Calculated properties

* Ta2LuAlO8 (space group P2, #3): SCAN formation energy -3.35 eV per atom
* CSi3 (space group R3m, #160), +2.4% (0001) biaxial strain: optB86b-vdW density of electronic states g(E) within roughly 0.2 eV on either side of the Fermi level 0.157 states/eV per atom, avg. Fermi velocity vF 5.145 10⁵ m/s
* NbHfBa2O6 (space group P4/mmm, #123), under +4.5% shear between [001] and [110]: DFT (PBEsol) average nearest-neighbor distance 2.210 Å, minimum first-shell coordination distance d_min of Nb 2.034 Å, maximum distance from Nb to its first-shell neighbors 2.059 Å
* W2SSe3, sheet, +2% uniaxial strain in its plane, at right angles to a shortest lattice vector: HSE06@PBE theoretical smallest valence-to-conduction band gap at the same k-point 1.978 eV
* brookite titanium dioxide (space group Pbca, #61): GFN1-xTB (tight binding) average volume per atom 9.6 Å³ per atom [measured: volume = 10.72 Å³/atom (diffraction)]
* PdTeSe (space group P3m1): PBE+D3(BJ) a-axis length 3.912 Å, cell parameter along the c axis 14.58 Å, D_calc 8.070 g/cm³, average nearest-neighbor distance 2.608 Å, minimum first-shell coordination distance d_min of Te 2.651 Å, maximum distance from Te to its first-shell neighbors 2.660 Å
* Ni9PtFe2 (space group P4/mmm, #123): TPSS magnetic moment per atom 0.95 μB per atom
* MgLi6Cl8 (space group Fm-3m, #225), biaxially strained by -2.25% in the (110) plane, cell otherwise fixed: DFT-LDA (remark: doubtful) strain energy Es 6.006 meV/atom
* Co3Ir3MoTi (space group P-4m2, #115), -1% (001) biaxial strain: LAK density of electronic states g(E) within roughly 0.2 eV on either side of the Fermi level 0.516 states/eV per atom, strain energy Es 3.917 meV/atom, mean in-plane normal stress in the tension-positive convention -4.784 GPa
* Y2GaBN4 (space group Cm, #8): HSE06@PBE theoretical energy gap 1.54 eV
* Ba5P4 (space group Pnma, #62), +1.6% strain applied along the [001] axis: CHGNet 0.3.0+D3(BJ) (machine-learned potential) (remark: doubtful) average volume per atom 31.9 Å³ per atom [measured: unstrained Ba5P4 (Pnma): volume = 32.10 Å³/atom (diffraction)]
* Hf2SrBaO6 (space group Amm2, #38): DFT (PBE) (remark: doubtful: it includes the strain energy of another functional's geometry) formation energy -3.24 eV per atom
* Nb2SrPbO6 (space group P4/mmm, #123), +2.4% (001) biaxial strain: r2SCAN meta-GGA density of electronic states g(E) within roughly 0.2 eV on either side of the Fermi level 0.313 states/eV per atom, mean in-plane normal stress in the tension-positive convention 8.142 GPa
* w-BN (space group P63mc), -2% biaxial strain in the (11-20) plane: DFT (PBEsol) strain along the (11-20) plane normal 0.479 %
* ScGe2SbTe5 (space group P3m1, #156), +0.5% (10-10) biaxial strain: rev-vdW-DF2 average volume per atom 29.3 Å³ per atom
* ReGe2 (space group I4/mmm, #139): r2SCAN meta-GGA bulk modulus B 186 GPa
* VTiO4, two-dimensional crystal, biaxially strained in plane by -0.8%: DFT (PBEsol) magnetic moment per atom 0.17 μB per atom
* ZrN (space group P63/mmc), +0.5% uniaxial strain along [0001]: r2SCAN meta-GGA theoretical energy gap 0.00 eV [measured: unstrained ZrN (NaCl type, Fm-3m): band gap = 0 eV (a metal, no gap)]
* ScTaO4 (scandium tantalate) (space group P2_1/c, #14), at the lattice parameters of YTaO4: HSE06 hybrid DFT theoretical energy gap 3.96 eV
* SiGe2Sb4 (space group P21/m): PET-OMAD-S (machine-learned potential) average volume per atom 31.7 Å³ per atom
* Al4FeHgSe8 (space group F-43m, #216): DFT (PBE) largest single-site spin moment (m_max) 3.206 μB
* Zn3BeTe4 (space group Cm, #8), +2% strain applied along the [001] axis: DFT (PBE) strain energy Es 2.269 meV/atom, uniaxial stress (+ tensile, − compressive) 1.343 GPa
* Sn2In3 (space group Fmmm, #69): DFT (PBEsol) theoretical energy gap 0.00 eV
* ordered ZnS0.5Se0.5 (space group P3m1, #156), +3% strain applied along the [11-20] axis: Stillinger-Weber (force field) average volume per atom 21.7 Å³ per atom
* Ni2ZrHfSi4 (space group Pm, #6), -1.5% (001) biaxial strain: PET-OMat-S (machine-learned potential) average volume per atom 14.2 Å³ per atom
* Fe2Mn (space group P-3m1, #164), -2% (0001) biaxial strain: DFT (PBEsol) strain along the (0001) plane normal 1.258 %
* cubic LaAlO3 (space group Pm-3m), +1% biaxial strain in the (001) plane: DFT (PBEsol) electron effective mass m* 0.53 m_0
* benitoite-type barium zirconium silicate, -3% (0001) biaxial strain: DFT (PBE) strain along the (0001) plane normal 2.575 %
* ordered W0.5Mo0.5Te2 (space group P2_1/m, #11): DFT-LDA density of electronic states g(E) within roughly 0.4 eV on either side of the Fermi level 0.339 states/eV per atom
* Ge7Si5 (space group Cm, #8): DFT-LDA (remark: doubtful: it includes the strain energy of another functional's geometry) formation energy 0.02 eV per atom
* Ga5Al3Se8 (space group P3m1): r2SCAN meta-GGA theoretical smallest valence-to-conduction band gap at the same k-point 1.760 eV
* Sn2Ni2CuAg3 (space group Amm2, #38): PET-OMat-S (machine-learned potential) bulk modulus B 101 GPa